Benchmark for Rb3Zr2P5S18 (Cc)

Volume. Calculations give 27.09 Å³/atom with r²SCAN+rVV10. Measurements give 27.28 Å³/atom (diffraction).